Simulation summary

formula	symmetry	system	theory	remark	result	experimental value
rhombohedral GeSe	#160	-	rev-vdW-DF2	-	computed smallest direct gap 0.441 eV	GeSe (Pnma): smallest direct gap 1.15 eV (single crystal, room-temperature absorption)
GaAs	-	-	GGA-PBE	-	bulk modulus 61 GPa	bulk modulus 75 GPa (cubic)
CdSiO3	#8	-	MACE-MPA-0 (machine-learned potential)	-	formation energy -1.99 eV per atom	CdSiO3 (phase not stated): formation enthalpy -1189 kJ/mol (298 K)
GeSb2Se4	#166	-	r2SCAN+rVV10	-	density of states within about 0.4 eV of the Fermi level 0.407 states/eV per atom	-
GeSi4C	#156	-	PET-OMAD-S (machine-learned potential)	-	lowest optical phonon at the zone centre (negative if imaginary) 84.32 cm⁻¹	-
ordered SnS0.75Se1.25	#6	atomically thin sheet, 1 layer	rev-vdW-DF2	doubtful	electron affinity 5.39 eV	-
CuMnSb	#119	neutral missing antimony atom, 24-atom cell	GGA-PBEsol	-	mean outward shift of the defect site's first shell of neighbours -0.024 Å; largest shift of a host atom 0.084 Å	-
Fe5Co3	#229	-	GGA-PBEsol	-	spin polarisation near the Fermi level -39.84 %; largest spin moment on one atom 2.645 μB	-
Sb2Se2Te	#166	-	PBEsol+D3(BJ)	-	computed band gap 0.31 eV	-
cubic SrTiO3	Pm-3m	neutral Sr vacancy, 35-atom cell	r²SCAN	doubtful	net spin moment of the cell 2 μB	-
MoNbSe4	#187	substitutional chlorine impurity at the selenium site (next to 3 Nb), 25% Cl	rev-vdW-DF2	-	lattice constant a 3.314 Å; lattice constant c 13.01 Å; mean distance from the doped site to its 3 nearest neighbours 2.531 Å; change in volume per atom -2.637 %	-
HfZrN2	P4/mmm	neutral N interstitial, 32-atom cell, from the pure elements	PET-OMat-S (machine-learned potential)	-	formation energy 2.84 eV	-
GeSi2	#12	neutral missing germanium atom, under -3% of biaxial strain in the (001) plane ({311} on the underlying cubic axes), 36-atom cell, Ge-rich	LDA	-	formation energy 3.11 eV	-
Sr2CrReO6	#225	-	GGA-PBE	doubtful	density of states within about 0.4 eV of the Fermi level 0.233 states/eV per atom; spin polarisation near the Fermi level -86.26 %; largest spin moment on one atom 2.002 μB	-
PtTe	#166	-	GGA-PBEsol	-	volume 22.5 Å³ per atom	volume 22.65 Å³/atom (diffraction)
CoNiSi4	R-3m	-	GGA-PBEsol	-	density of states within about 0.4 eV of the Fermi level 0.191 states/eV per atom	-
Mo	-	slab cut parallel to the (110) plane, about 9 Å thick, with Fe for the outermost Mo	GGA-PBEsol	-	density of states within about 0.2 eV of the Fermi level 1.047 states/eV per atom; spin polarisation near the Fermi level -22.32 %; largest spin moment on one atom 2.606 μB	-
hexagonal CdTe	-	-	PET-OMat-S+D3(BJ) (machine-learned potential)	-	formation energy -0.35 eV per atom	CdTe (zincblende, F-43m): formation enthalpy -100 kJ/mol
alpha-Sn(001) surface	#227	13.1 Å film, hydrogen-capped	PBE+D3(BJ)	-	computed smallest direct gap 0.469 eV	bulk Sn (α, Fd-3m): band gap 0.0 eV (300 K)
Na6SO5	#143	-	GGA-PBEsol	-	density 2.483 g/cm³; mean distance to the nearest neighbour 1.950 Å; lattice constant a 6.497 Å; lattice constant c 4.573 Å; mean distance from O to its nearest neighbour 1.565 Å; mean distance from S to its nearest neighbour 1.705 Å	-
W3MoSe6Te2	#156	substitutional arsenic impurity at the tellurium site (site 2 of 2), 1 in 8	MACE-MPA-0+D3(BJ) (machine-learned potential)	-	substitution energy -0.30 eV	-
rhombohedral graphite (C)	#166	neutral vacancy, under -0.75% of biaxial strain in the (0001) plane, 32-atom cell	rev-vdW-DF2	doubtful	net spin moment of the cell 0.445 μB; largest spin moment on one atom 0.089 μB	-
WMoSi4	C2/m	(100) surface, 11.7 Å film	GGA-PBEsol	-	mean distance to the nearest neighbour 2.546 Å; distance between the film's outermost nuclei 10.22 Å; shortest distance between two atoms 2.506 Å	-
Mn	Fm-3m	(001) surface, 3.5 Å film	GGA-PBE	doubtful	work function 4.46 eV	Mn (I-43m): work function 3.8 eV (photoelectric)
wurtzite BN(11-20) surface	-	8.9 Å film	HSE06@PBE	-	ionization potential 7.52 eV	-
rock-salt ZnO(001) surface	#225	12.8 Å film	WC	doubtful: it includes the strain energy of another functional's geometry	surface energy 0.78 J/m²	-
ordered Ga0.5Al0.5Sb(11-20) surface	#160	6.6 Å film	GGA-PBE	-	mean distance to the nearest neighbour 2.689 Å; distance between the film's outermost nuclei 4.929 Å; shortest distance between two atoms 2.677 Å	-
ScMnNi2P2(010) surface	#26	20.6 Å film	r²SCAN	-	computed band gap 0.00 eV	-
wurtzite CdSe	-	-	WC	-	volume 28.4 Å³ per atom	volume 28.05 Å³/atom (diffraction)
NbVCO	R3m	(11-20) surface, 9.1 Å film	r²SCAN	-	surface energy 2.46 J/m²	-
hexagonal FeGe	#191	neutral missing germanium atom (site 2 of 2), 36-atom cell, Ge-rich	SCAN	doubtful: it includes the strain energy of another functional's geometry	formation energy 1.87 eV	-
MgIn2	#12	neutral magnesium antisite on the indium site, 27-atom cell, In-rich	LDA	doubtful: it includes the strain energy of another functional's geometry	formation energy 0.15 eV	-